Computed values

Bi5SbTe9 in Cm, two-dimensional (2D) nanosheet, 2L; DFT-LDA; calculated lowest direct band-gap energy E_dir: 0.524 eV
ordered MoS0.5Se1.5 in P3m1, neutral sulfur-on-molybdenum antisite (next to 3 S and 3 Se), 24-atom supercell; PBE+D3(BJ); average outward displacement of the defect's nearest neighbors: 0.088 angstrom; largest displacement magnitude among host-lattice atoms: 0.130 angstrom
ordered In0.5Ga0.5Se in P63mc; optB88-vdW; calculated E_gap: 0.37 eV
GeBi2Se2Te2 in R3m, two-dimensional (2D) nanosheet, 2L; DFT-LDA; cleaving energy: 0.31 J/m²
AlAs, (110) face, thickness t = 4.1 Å; PBE+D3(BJ); E_surf: 0.80 J/m²
Fe2Si in P-3m1; DFT (PBE); formation energy from the elements: -0.36 eV atom⁻¹; vs measured: Fe2Si (phase not stated): formation enthalpy = -0.269 eV/atom
Si in I41/amd, +1% biaxial strain in the (001) plane; DFT-LDA; calculated max. energy gap near EF: 0.391 eV; calculated HOMO-LUMO gap: 0.391 eV; vs measured: unstrained Si (phase not stated): band gap = 1.12 eV (298 K, indirect, bulk)
In2CN in R-3m; PBE+D3(BJ); N(E) within ~0.4 eV of EF: 0.417 states/eV per atom
Li4BaN2 in I41/amd; DFT (PBE); direction-averaged hole mass mh (harmonic mean): 2.104 m0; isotropic shear modulus μ (Hill approximation): 20.10 GPa; E_Hill: 53.31 GPa; C11: 115.0 GPa; C12: 9.56 GPa
TiTaNbC3 in I4mm, neutral carbon-site vacancy (next to 1 Nb, 1 Ta and 4 Ti), 30-atom simulation cell, with respect to the elemental phases; DFT (PBE) (remark: doubtful: it includes the strain energy of another functional's geometry); formation energy: 0.53 eV
MoSSe in P-6m2, neutral sulfur-on-molybdenum antisite (next to 6 Se), 24-atom simulation cell, with respect to the elemental phases; MACE-MPA-0 (machine-learned potential) (remark: doubtful: it includes the strain energy of another functional's geometry); formation energy: 4.74 eV
CuAu-ordered In0.5Ga0.5Sb; PW91 (remark: doubtful: it includes the strain energy of another functional's geometry); mixing energy relative to InSb and GaSb in the F-43m structure: 15.44 meV atom⁻¹
PdAg2 in C2/m; MACE-MPA-0 (machine-learned potential); volume: 17.0 Å³ per atom
Zn5S2Se2Te in Imm2; DFT (PBEsol); calculated E_gap: 1.06 eV
Co2NiSi6 in P-3m1, aluminum dopant on a cobalt site, 12.5% Al-doped; DFT (PBEsol); N(E) within ~0.4 eV of EF: 0.250 states/eV per atom
Be3Ni in I4/mmm, (100) surface, 4.7 Å film; r2SCAN meta-GGA (remark: doubtful: it includes the strain energy of another functional's geometry); E_surf: 2.50 J/m²
Ru2Si in Pnma, (001) surface, 7.4 Å film; DFT (PBEsol); N(E) within ~0.2 eV of EF: 0.963 states/eV per atom
PdTeSe in P3m1, (11-20) face, thickness t = 7.8 Å; DFT (PBEsol); workfunction: 4.75 eV
ordered Sc0.5Ga0.25Al0.25N in I-4, neutral scandium-site vacancy (site 2 of 2), 32-atom supercell; DFT (PBEsol) (remark: doubtful); net spin magnetisation per cell: 0.998 μB
WMoSe4 in P-6m2, neutral Se vacancy (next to 3 Mo), 24-atom cell; HSE06@PBE; calculated max. energy gap near EF: 0.735 eV; calculated HOMO-LUMO gap: 0.735 eV; vs measured: Mo0.5W0.5Se2 (monolayer, P63/mmc): optical gap = 1.57 eV (monolayer, 300 K, photoluminescence)
ordered LaPdPtGa1.5Al1.5 in P-3m1; DFT (PBEsol); N(E) within ~0.4 eV of EF: 0.425 states/eV per atom; mixing energy relative to La2Pd4Ga3Al3 and La2Pt4Ga3Al3 in the P6/mmm structure: -4.917 meV atom⁻¹
HfTaN2 in P-6m2; r2SCAN meta-GGA (remark: doubtful: it includes the strain energy of another functional's geometry); formation energy from the elements: -1.58 eV atom⁻¹
ordered Na0.25Li0.75H in Pm-3m; DFT (PBE); maximum zone-centre vibrational frequency of the computational cell: 1137 1/cm; mixing energy relative to NaH and LiH in the Fm-3m structure: 59.05 meV atom⁻¹
lautite (CuAsS), (100) face, thickness t = 22.5 Å; BLYP; electron affinity: 4.01 eV